- SnBi8Se (space group R3m): r²SCAN+rVV10 visible light transmission (VLT) at 10 nm film thickness 10 %, localised surface plasmon Q factor (−ε1/ε2) for 633 nm light 0.20, R at 633 nm 70 %, reflectivity difference ΔR between polarisations at λ = 633 nm 8 points, ⟨ε2^inter⟩ (λ = 800–2500 nm) 52.9, average C_abs/V of a small sphere in water (λ = 700–1350 nm) 2.2 μm² per μm³
- triclinic K2CuVSe2S2 (space group P-1, #2), temperature: 300: Boltzmann equation in r²SCAN κl,avg at T = 300 K (r²SCAN) 0.60 W/(m·K), lattice contribution to the thermal conductivity along the least conducting axis at 300 K, calculated by solving the BTE with the r²SCAN functional 0.37 W/(m·K), lattice thermal conductivity anisotropy ratio κ_max/κ_min at 300 K (BTE, r2SCAN) 2.81, average relative linewidth ⟨Γ/ω⟩ at 300 K from the r2SCAN phonon Boltzmann equation 6.13 %, off-diagonal fraction κOD/κL at 300 K (BTE, r2SCAN) 30.78 %
- cubic V6IrSi (201) surface (space group Pm-3, #200): r2SCAN work function Φ 4.51 eV
- LaCu4Ti2TaO12 (space group P-1): r²SCAN+U bulk modulus B0 205 GPa
- hexagonal Zr5Sn3S (space group P63/mcm, #193): r2SCAN RMS Fermi velocity vF,rms 3.45 10⁵ m/s, Drude plasma frequency for E ∥ a 2.02 eV, ωp,b 2.02 eV, plasma frequency for light polarized along c 3.09 eV
- rhombohedral K2Cu3O2Cl (space group R-3m, #166): r²SCAN+rVV10 mass per unit volume 3.87 g cm⁻³, energy above the convex hull of competing phases 68 meV atom⁻¹, cohesion energy 3.78 eV/atom
- triclinic LuCuO3 (space group P-1, #2): r²SCAN+U+rVV10 G 67 GPa, modulus of elasticity 176 GPa
- monoclinic MoO2 (010) surface (space group P21/c, #14): r2SCAN work function Φ 5.46 eV; vs lab value: MoO2 (monoclinic distorted rutile, P21/c): work function = 5.15 eV (VLEED)